* WZ InP(10-10) slab, slab thickness = 14.3 Å: r²SCAN E<sub>vac</sub> − E<sub>CBM</sub> 3.88 eV; vs experimental value: InP (cubic, F-43m): electron affinity 4.4 eV
* AlBN<sub>2</sub>(11-20) slab [P3m1], slab thickness = 8.6 Å: r²SCAN E<sub>vac</sub> − E<sub>CBM</sub> 2.20 eV
* Ge3SSeTe [P3m1, #156], (11-20) surface, 4.0 Å thick layer: PBEsol E<sub>vac</sub> − E<sub>CBM</sub> 3.92 eV
* hexagonal-diamond Ge [P63/mmc], (10-10) surface, 3.5 Å film, hydrogen-capped: PBEsol E<sub>vac</sub> − E<sub>CBM</sub> 3.37 eV
* Mo2Se2STe, sheet: PBEsol (remark: doubtful) E<sub>vac</sub> − E<sub>CBM</sub> 3.59 eV
* YInAl<sub>2</sub>N<sub>4</sub>(11-20) slab [R3m], slab thickness = 4.7 Å: PBEsol E<sub>vac</sub> − E<sub>CBM</sub> 3.37 eV
* ordered Hf<sub>0.5</sub>Zr<sub>0.5</sub>STe<sub>0.25</sub>Se<sub>0.75</sub>, ultrathin sheet: PBEsol E<sub>vac</sub> − E<sub>CBM</sub> 5.31 eV
* ordered AlP<sub>0.5</sub>As<sub>0.25</sub>Sb<sub>0.25</sub>(11-20) slab [R3m], slab thickness = 4.0 Å: revPBE+D3(BJ) E<sub>vac</sub> − E<sub>CBM</sub> 3.62 eV
* GeBi<sub>2</sub>Te<sub>4</sub> [R3m], ultrathin sheet, layer number N = 1: rev-vdW-DF2 (remark: doubtful) E<sub>vac</sub> − E<sub>CBM</sub> 4.43 eV
* 1T-HfS<sub>2</sub>, ultrathin sheet, layer number N = 1: HSE06@PBE E<sub>vac</sub> − E<sub>CBM</sub> 4.76 eV
* TiO<sub>2</sub>, film, in (100) orientation,, with a thickness of about 9 Å: r²SCAN+rVV10 E<sub>vac</sub> − E<sub>CBM</sub> 5.30 eV
* Sr<sub>2</sub>AgAuBi<sub>2</sub>(11-20) slab [P-6m2], slab thickness = 9.8 Å: PBE E<sub>vac</sub> − E<sub>CBM</sub> 3.57 eV
* Ga<sub>4</sub>C<sub>3</sub>(11-20) slab [R-3m], slab thickness = 8.4 Å: PBEsol E<sub>vac</sub> − E<sub>CBM</sub> 4.19 eV
* Mo2SSe3 [Cm], sheet, 2 layers: PBE+D3(BJ) (remark: doubtful) E<sub>vac</sub> − E<sub>CBM</sub> 3.75 eV
* GaTe, arsenic replacing tellurium in a sheet, substitution level 1/18: HSE06 (remark: doubtful) E<sub>vac</sub> − E<sub>CBM</sub> 5.06 eV
* Sn2SSe [Pmn21], (100) surface, 8.2 Å film: PBEsol E<sub>vac</sub> − E<sub>CBM</sub> 4.20 eV
* KSb2 [C2/m], (010) surface, 8.4 Å film: r²SCAN E<sub>vac</sub> − E<sub>CBM</sub> 3.55 eV
* fluorite CdF<sub>2</sub>(111) slab [Fm-3m], slab thickness = 9.3 Å: r²SCAN E<sub>vac</sub> − E<sub>CBM</sub> 4.69 eV; vs experimental value: CdF2 (fluorite, Fm-3m): electron affinity 4 eV (single crystal, photoemission yield)
* Mg<sub>5</sub>ZnO<sub>6</sub>(100) slab [C2/m], slab thickness = 6.4 Å: PBE E<sub>vac</sub> − E<sub>CBM</sub> 2.15 eV
* Mg2Zn4S3Te3 [Cm], (010) surface, 12.4 Å film: r²SCAN E<sub>vac</sub> − E<sub>CBM</sub> 3.45 eV
* YNbN2S [P-6m2], (11-20) surface, 7.3 Å film: PBE E<sub>vac</sub> − E<sub>CBM</sub> 4.81 eV
* MoSeTe [P-3m1], ultrathin sheet, thickness of 3 layers: PBE+D3(BJ) (remark: doubtful) E<sub>vac</sub> − E<sub>CBM</sub> 4.39 eV
* CdGeI4 [Pm], sheet, 1 layer: HSE06@PBE E<sub>vac</sub> − E<sub>CBM</sub> 3.62 eV
* ordered In<sub>0.5</sub>Al<sub>0.5</sub>N, film, in (11-20) orientation,, about 8 Å thick, orientation given in the ordered crystal's axes, with yttrium in place of the outermost indium: HSE06 E<sub>vac</sub> − E<sub>CBM</sub> 1.84 eV
* YNbO<sub>4</sub>(010) slab [P2/c], slab thickness = 10.8 Å: PBEsol E<sub>vac</sub> − E<sub>CBM</sub> 3.91 eV
* InGa2N3 [Cm], (010) surface, 10.0 Å film: HSE06@PBE E<sub>vac</sub> − E<sub>CBM</sub> 4.31 eV
* CsCl-type KCl(110) slab, slab thickness = 16.3 Å: r²SCAN E<sub>vac</sub> − E<sub>CBM</sub> 0.80 eV; vs experimental value: KCl (Fm-3m): electron affinity 0.6 eV (published photoelectric threshold minus luminescence-excitation gap)
* Li2O [Fm-3m], (111) surface, 7.9 Å film: HSE06@PBE E<sub>vac</sub> − E<sub>CBM</sub> 0.91 eV
* CuPt-ordered Ga2PAs [R3m], (11-20) surface, 3.9 Å film: PBE0@PBE E<sub>vac</sub> − E<sub>CBM</sub> 3.05 eV
* zinc-blende InSb [F-43m], (110) surface, 4.7 Å film: PW91 E<sub>vac</sub> − E<sub>CBM</sub> 3.59 eV; vs experimental value: electron affinity 4.59 eV (single crystal, (110) face, photoelectric threshold minus gap)
* ZrGeO<sub>4</sub>, film, in (001) orientation,, with a thickness of about 11 Å: HSE06@PBE E<sub>vac</sub> − E<sub>CBM</sub> 3.27 eV
* Cd5SSe2Te2 [R3m], (11-20) surface, 8.9 Å film: PBE+D3 E<sub>vac</sub> − E<sub>CBM</sub> 4.03 eV